Simulation summary

r²SCAN gives K₂CoF₂Br₂ (space group C2/m) a calculated widest gap near the Fermi level of 1.616 eV and a calculated gap between filled and empty levels of 1.616 eV. HSE gives a neutral Bi-site vacancy (V_Bi) in Na₂BiSbTe₄ (space group P2/m) (32-atom simulation cell) a calculated widest gap near the Fermi level of 1.308 eV and a calculated gap between filled and empty levels of 0.000 eV. PBE0 gives Cd4Zn4SeO7 (space group Cm) (close pair) (remark: doubtful) a calculated widest gap near the Fermi level of 0.799 eV and a calculated gap between filled and empty levels of 0.799 eV. HSE gives SrSnS₃ (space group Cmcm) a calculated widest gap near the Fermi level of 1.142 eV and a calculated gap between filled and empty levels of 1.142 eV. HSE gives CdHgZn2S4 (space group Pm) a calculated widest gap near the Fermi level of 1.834 eV and a calculated gap between filled and empty levels of 1.834 eV. HSE gives Ta substituting for Ca in orthorhombic CaZrO3 (space group Pnma) (25% Ta) a calculated widest gap near the Fermi level of 3.008 eV, a calculated gap between filled and empty levels of 0.856 eV, a net spin moment of the cell of 1 μB and a largest spin moment on one atom of 0.368 μB. PBEsol+D3(BJ) predicts that As on the Se site (As_Se) in Mg₂CuGaSe₄ (space group I-42m) (1 out of 20) (remark: doubtful: the moment doesn't fit the electron count, so bands are partly filled on this k-mesh) has a calculated widest gap near the Fermi level of 0.995 eV and a calculated gap between filled and empty levels of 0.000 eV. LAK predicts that a neutral K self-interstitial (Kᵢ) in RbKAuP (space group Amm2) (32-atom simulation cell) has a calculated widest gap near the Fermi level of 1.365 eV and a calculated gap between filled and empty levels of 0.000 eV. GGA-PBEsol predicts that a neutral In-site vacancy (V_In) in Ba₂In₂O₅ (space group C2/c) (36-atom simulation cell) (remark: doubtful) has a calculated widest gap near the Fermi level of 0.489 eV. In experiments on Ba2In2O5 (Ima2), the optical gap is 2.94 eV (at an unstated temperature, by diffuse reflectance spectroscopy, on a polycrystal). HSE gives Te on the As site (Te_As) in B₄PAsSb₂ (space group Pmm2) (1 out of 8) a calculated widest gap near the Fermi level of 0.737 eV and a calculated gap between filled and empty levels of 0.000 eV. HSE predicts that As on the O site (As_O) in MgSeO₄ (space group I-4) (1 out of 16) has a calculated widest gap near the Fermi level of 2.121 eV, a calculated gap between filled and empty levels of 2.121 eV, a net spin moment of the cell of 1 μB and a largest spin moment on one atom of 0.464 μB. HSE gives a neutral S-site vacancy (V_S) in BaAl₂S₄ (space group P4/nbm) (28-atom simulation cell) a calculated widest gap near the Fermi level of 3.202 eV and a calculated gap between filled and empty levels of 3.202 eV. As measured, undoped BaAl2S4 (cubic, Pa-3) has a band gap of 4.1 eV. RS-DDH predicts that neutral Se on the S site (Se_S) in Be₂Zn₄SSe₅ (space group P3m1) (48-atom simulation cell) has a calculated widest gap near the Fermi level of 3.055 eV and a calculated gap between filled and empty levels of 3.055 eV. MS1 gives NaAg2InCl6 (space group R3) a calculated widest gap near the Fermi level of 2.356 eV and a calculated gap between filled and empty levels of 2.356 eV. DD-r2SCANH gives Ni on the Ge site (Ni_Ge) (6-fold site) in monoclinic CaGe₂O₅ (1 out of 8) a calculated widest gap near the Fermi level of 3.800 eV and a calculated gap between filled and empty levels of 3.800 eV. HSE predicts that AuI (space group Fddd) has a calculated widest gap near the Fermi level of 2.688 eV and a calculated gap between filled and empty levels of 2.688 eV.